Simulation summary

Within MACE-MPA-0 (machine-learned potential), PbPt6Cr [P4/mmm, #123] is found to have a volume per atom of 16.4 A^3/atom.
Within MACE-MPA-0 (machine-learned potential), Ru6AgRh [P2/m, #10] is found to have a volume per atom of 14.3 A^3/atom.
Ag6ZnGa [P-6m2] (at 9 GPa) was studied in CHGNet 0.3.0 (machine-learned potential), where its volume per atom equals 16.1 A^3/atom.
inverse perovskite InSc3N (at 6 GPa) was studied in r²SCAN, where its volume per atom equals 16.9 A^3/atom. In experiments on InSc3N (Pm-3m) at ambient pressure, the volume is 17.60 Å³/atom (diffraction).
Ge2SnSi3C6 [P1, #1] was studied in HSE06, where its volume per atom equals 12.0 A^3/atom.
Within PBEsol, lithium aluminum diselenide [I-42d, #122] is found to have a volume per atom of 22.9 A^3/atom.
Within r²SCAN, Mo4VNb [P2_1/m, #11] (-1.2% biaxial strain in the (001) plane) is found to have a volume per atom of 15.4 A^3/atom.
MgZr2N [Cmcm, #63] was studied in PBEsol, where its volume per atom equals 17.1 A^3/atom.
Within PBEsol, Si3O4 [Pbam, #55] is found to have a volume per atom of 10.0 A^3/atom.
Within r²SCAN, Al3InSb2As2 [R3m, #160] (-1.5% biaxial strain in the (0001) plane) is found to have a volume per atom of 26.8 A^3/atom.
Within optPBE-vdW, AlNiTi6 [Pm-3, #200] (+0.5% biaxial strain in the (001) plane) is found to have a volume per atom of 16.0 A^3/atom.
Within GFN1-xTB (tight binding), Al3Ga5P8 [Amm2, #38] (-3% uniaxial strain along [001]) is found to have a volume per atom of 21.9 A^3/atom.
C2N2Te [Cmce] was studied in r²SCAN+D3(BJ), where its volume per atom equals 21.5 A^3/atom.
Within rev-vdW-DF2, Sn2MoS3Se3 [R3, #146] is found to have a volume per atom of 23.7 A^3/atom.
Within PBEsol, GaZnHf [P6_3/mmc, #194] is found to have a volume per atom of 16.3 A^3/atom.
Within BEEF-vdW, NbCoAl5 [P4/mmm] is found to have a volume per atom of 15.5 A^3/atom.
Within SevenNet-0 (machine-learned potential), Ti5GeSi2 [I4/mcm, #140] is found to have a volume per atom of 15.8 A^3/atom.
Within MACE-MPA-0 (machine-learned potential), ZnCrTa2 [P4/mmm, #123] is found to have a volume per atom of 15.3 A^3/atom.
Within MACE-MPA-0 (machine-learned potential), V2Hf2C3 [C2/m, #12] is found to have a volume per atom of 12.2 A^3/atom.
tritungsten carbide [Pnma, #62] was studied in r²SCAN+rVV10, where its volume per atom equals 12.9 A^3/atom.
Sr2WTiO6 [C2/m] was studied in PBEsol, where its volume per atom equals 12.1 A^3/atom.
InSe2 [P1, #1] was studied in HSE06, where its volume per atom equals 30.5 A^3/atom.
CoV2Ti [Immm, #71] was studied in PBEsol, where its volume per atom equals 12.8 A^3/atom.
Within HSE06, Be2SnPbPAs3 [P1] is found to have a volume per atom of 21.9 A^3/atom.